DFT results

When Cs2NaVCl6 [Fm-3m] is calculated with HSE, the magnitude of the largest V magnetic moment within atomic spheres is 1.76 μB.
We ran HSE on NiGaAtO6 [P-31c] and found that its magnitude of the largest Ni magnetic moment within atomic spheres is 1.75 μB.
We ran HSE on C8H16CuF6N4O4V [P2/c] and found that its magnitude of the largest V magnetic moment within atomic spheres is 0.78 μB and its magnitude of the largest Cu magnetic moment within atomic spheres is 0.73 μB.
When orthorhombic perovskite SrUO3 is calculated with HSE, the magnitude of the largest U magnetic moment within atomic spheres is 1.66 μB.
We ran HSE on akatoreite (Mn9Al2Si8O24(OH)8) and found that its magnitude of the largest Mn magnetic moment within atomic spheres is 4.27 μB.
When FrCoVF6 [C2/m] is calculated with HSE, the magnitude of the largest Co magnetic moment within atomic spheres is 2.64 μB and the magnitude of the largest V magnetic moment within atomic spheres is 1.53 μB.
When SnMo5O8 [P21/c] is calculated with HSE, the magnitude of the largest Mo magnetic moment within atomic spheres is 1.03 μB.
When Mg2VWO6 [P21/c] is calculated with HSE, the magnitude of the largest V magnetic moment within atomic spheres is 1.54 μB and the magnitude of the largest W magnetic moment within atomic spheres is 0.40 μB.
We ran HSE on La2ZnMnO6 [R-3] and found that its magnitude of the largest Mn magnetic moment within atomic spheres is 2.62 μB.
When SrCoRhO6 [P1] is calculated with HSE, the magnitude of the largest Rh magnetic moment within atomic spheres is 1.08 μB, the magnitude of the largest Co magnetic moment within atomic spheres is 0.85 μB and the magnitude of the largest O magnetic moment within atomic spheres is 0.40 μB.
When Ba3Ni2NpO9 [P-3m1] is calculated with HSE, the magnitude of the largest Ni magnetic moment within atomic spheres is 1.36 μB, the magnitude of the largest Np magnetic moment within atomic spheres is 1.13 μB and the magnitude of the largest O magnetic moment within atomic spheres is 0.30 μB.
We ran HSE on Zr3BrCl7 [P3m1] and found that its magnitude of the largest Zr magnetic moment within atomic spheres is 0.34 μB.
We ran HSE on MgAu(SeO3)2 [C2/m] and found that its magnitude of the largest Au magnetic moment within atomic spheres is 0.51 μB.
We ran HSE on K2Co(SO4)2·6H2O Tutton's salt and found that its magnitude of the largest Co magnetic moment within atomic spheres is 2.64 μB.
When ordered K0.5Na0.5O3 [P-1] is calculated with HSE, the magnitude of the largest O magnetic moment within atomic spheres is 0.47 μB.
When NaTlMoBr6 [P-31c] is calculated with HSE, the magnitude of the largest Mo magnetic moment within atomic spheres is 2.11 μB and the magnitude of the largest Tl magnetic moment within atomic spheres is 0.20 μB.
When YMn4Am3O12 [Pm] is calculated with HSE, the magnitude of the largest Am magnetic moment within atomic spheres is 5.41 μB and the magnitude of the largest Mn magnetic moment within atomic spheres is 3.31 μB.
When AmMoO4 [C2/c] is calculated with HSE, the magnitude of the largest Am magnetic moment within atomic spheres is 5.48 μB and the magnitude of the largest Mo magnetic moment within atomic spheres is 0.50 μB.
When manganese(III) arsenate (MnAsO4) [Cmmm] is calculated with HSE, the magnitude of the largest Mn magnetic moment within atomic spheres is 3.28 μB.
We ran HSE on CaVP2O7 [P-1] and found that its magnitude of the largest V magnetic moment within atomic spheres is 2.31 μB.
When rutile-type cobaltous fluoride is calculated with HSE, the magnitude of the largest Co magnetic moment within atomic spheres is 2.65 μB. In the lab, it shows an ordered moment of 2.57 μB (for Co, at a low temperature).
When Rb2CrCl5·H2O [Pnma] is calculated with HSE, the magnitude of the largest Cr magnetic moment within atomic spheres is 2.55 μB.
We ran HSE on CePaTi2O8 [I-4] and found that its magnitude of the largest Ce magnetic moment within atomic spheres is 0.93 μB.
When Zn2CoPoO6 [C2/c] is calculated with HSE, the magnitude of the largest Co magnetic moment within atomic spheres is 2.63 μB.
When RbCrF6 [R-3] is calculated with HSE, the magnitude of the largest Cr magnetic moment within atomic spheres is 0.86 μB.
When KMn2SnBr8 [P-3] is calculated with HSE, the magnitude of the largest Mn magnetic moment within atomic spheres is 4.34 μB and the magnitude of the largest Sn magnetic moment within atomic spheres is 0.21 μB.
When (NH4)2CuBr4·2H2O [P42/mnm] is calculated with HSE, the magnitude of the largest Cu magnetic moment within atomic spheres is 0.70 μB.
We ran HSE on Rb3(O2)F2 [Immm] and found that its magnitude of the largest O magnetic moment within atomic spheres is 0.31 μB.
When iron(III) oxyfluoride (FeOF) [P41212] is calculated with HSE, the magnitude of the largest Fe magnetic moment within atomic spheres is 3.89 μB. Experimentally, FeOF (P42/mnm) has an ordered moment of 4.8 μB (for Fe, 4.2 K).
We ran HSE on CsNa2CrO4 [I-42m] and found that its magnitude of the largest Cr magnetic moment within atomic spheres is 0.80 μB.
When KPbCoBr5 [C2/c] is calculated with HSE, the magnitude of the largest Co magnetic moment within atomic spheres is 2.62 μB.
We ran HSE on Na2MnI2Cl2 [C2/m] and found that its magnitude of the largest Mn magnetic moment within atomic spheres is 4.43 μB.